Simulation summary

1. ThTe$_{3}$ (space group P2$_{1}$/m): DFT-LDA calculated band gap 0.47 eV
2. ZnCl2 (space group P42/nmc), sheet, 3 layers: HSE06@PBE calculated band gap 5.43 eV
3. InAgCs$_{2}$Br$_{2}$Cl$_{4}$ (space group I4/mmm): HSE calculated band gap 1.77 eV
4. Ni$_{2}$O$_{3}$ (space group R$\bar{3}$c): AM05 calculated band gap 0.00 eV
5. SnPbSSe (space group P3m1): GGA-PBEsol calculated band gap 0.00 eV
6. body-centered tetragonal In, (001) facet, slab thickness = 13.6 Å: r²SCAN calculated band gap 0.00 eV [lab value: bulk In (I4/mmm): band gap 0 eV (a metal, no gap)]
7. InAlS3 (space group Cm): HSE06@PBE calculated band gap 2.52 eV
8. V$_{2}$Ta$_{2}$CN$_{3}$ (space group Fmm2): GGA-PBEsol calculated band gap 0.00 eV